Simulation summary

Crystal & Symmetry & Case & Theory & Remark & Result & expt. \\
\hline
rutile GeO$_2$ & - & - & AM05 & doubtful: it includes the strain energy of another functional's geometry & enthalpy of formation -1.63 eV atom⁻¹ & formation enthalpy -580.1 kJ/mol, or -2.004 eV/atom (298.15 K) \\
(110) TiCo$_2$Al$_2$ surface & I4mm & thickness t = 6.0 Å & revPBE & - & electronic DOS in a window of about ±0.2 eV centered on the Fermi energy 0.958 states/eV per atom & - \\
Fe₈W₂MoTi & P3m1, #156 & - & DFT-PBEsol & - & electronic DOS in a window of about ±0.4 eV centered on the Fermi energy 1.360 states/eV per atom & - \\
LaNi2B2C & I4/mmm & neutral B vacancy, 30-atom cell, from the pure elements & DFT-PBEsol & - & formation energy 3.09 eV & - \\
BeSiP$_2$ & R3m & - & SevenNet-l3i5 (machine-learned potential) & - & cell volume per atom 16.7 Å³/atom & - \\
(11$\bar{2}$0) PtNiSi surface & P3m1 & thickness t = 5.8 Å & PET-OMat-S (machine-learned potential) & - & specific surface energy 1.61 J/m2 & - \\
(10$\bar{1}$0) wurtzite AlN surface & P6$_3$mc & thickness t = 10.8 Å & DFT-PBEsol & - & specific surface energy 2.31 J/m2 & - \\
Ge5C & I-4m2 & Al substituting for C, 1 in 5 & PET-MAD-S 1.6 (machine-learned potential) & - & ΔE$_{sub}$ -2.78 eV & - \\
BaGaAu$_4$ & P6/mmm & - & DFT-PBEsol & - & enthalpy of formation -0.34 eV atom⁻¹ & - \\
ordered Mo$_{0.75}$W$_{0.25}$O$_2$ & P$\bar{6}$m2 & - & PBE+D3(BJ) & - & crystallographic density D$_x$ 7.247 g cm⁻³; mean distance to the closest neighbouring atom 2.039 Å; lattice parameter a 2.819 Å; lattice parameter c 19.97 Å; average nearest-neighbor distance around W (CN = 6) 2.048 Å; average nearest-neighbor distance around Mo (CN = 6) 2.037 Å & - \\
C15 Laves phase BaPd$_2$ & - & substitutional lithium on the palladium site, substitution level 1/16 & AM05 & doubtful: it includes the strain energy of another functional's geometry & ΔE$_{sub}$ 0.88 eV & - \\
B6N3AsP2 & P31m & - & GFN1-xTB (tight binding) & - & electron effective mass 0.65 m_0 & - \\
ordered Ge$_{0.25}$Si$_{0.75}$O$_2$ & P2/m & substitutional indium on the silicon site (site 1 of 2), substitution level 1/12 & DFT-PBEsol & - & lattice parameter a 4.295 Å; unit-cell parameter b 2.771 Å; lattice parameter c 8.614 Å; average distance from the dopant site to its 6 nearest neighbors 2.053 Å; ΔV$_{atom}$/V$_{atom}$ 3.755 % & - \\
Ag$_3$AuAs$_4$O$_{12}$ & C2 & - & DFT-PBE & doubtful: the cell and its end members may not have kept one structure & mixing enthalpy with respect to C2/c AgAsO$_3$ and C2/c AuAsO$_3$ 2.175 meV per atom & - \\
(100) ordered Mg$_{0.5}$Cd$_{0.5}$F$_2$ surface & Cmmm & thickness t = 3.5 Å & DFT-PBEsol & - & mean distance to the closest neighbouring atom 2.077 Å; slab thickness between the outermost nuclei 2.878 Å; shortest interatomic distance 1.986 Å & - \\
calcite-type FeBO$_3$ & R$\bar{3}$c & neutral hydrogen at an interstitial site, 40-atom simulation cell & revPBE & doubtful & net spin magnetic moment per cell 0.089 μB; maximum local spin moment 3.687 μB & - \\
InAl$_3$C$_3$ & P$\bar{6}$m2 & - & DFT-PBE & - & electronic DOS in a window of about ±0.4 eV centered on the Fermi energy 0.259 states/eV per atom & - \\
Sr$_4$Sb$_4$BiP$_3$ & I4mm & - & DFT-PBEsol & - & electronic DOS in a window of about ±0.4 eV centered on the Fermi energy 0.277 states/eV per atom & - \\
monoclinic Ga$_2$O$_3$ & - & - & WC & - & computed band gap 1.97 eV & band gap 4.9 eV (bulk) \\
(010) Pt2Mo-type VNi$_2$ surface & Immm & thickness t = 3.5 Å & DFT-PBEsol & - & mean distance to the closest neighbouring atom 2.381 Å; slab thickness between the outermost nuclei 1.742 Å; shortest interatomic distance 2.381 Å & - \\
(11$\bar{2}$0) TiNbC$_2$ surface & R$\bar{3}$m & thickness t = 7.7 Å & DFT (LDA) & - & electronic DOS in a window of about ±0.2 eV centered on the Fermi energy 0.349 states/eV per atom & - \\
AgP$_2$BiSe$_6$ & R$\bar{3}$ & atomically thin sheet, 1 monolayer & PBE+D3(BJ) & doubtful & IP 5.64 eV & - \\
LuAl3 & P63/mmc & (0001) surface, 4.6 Å film & DFT-r2SCAN & - & specific surface energy 1.28 J/m2 & - \\
β-Si3N4 & P63/m & (0001) surface, 4.4 Å film & RPBE & - & computed band gap 1.23 eV & bulk Si3N4 (amorphous): band gap 5.0 eV (298 K) \\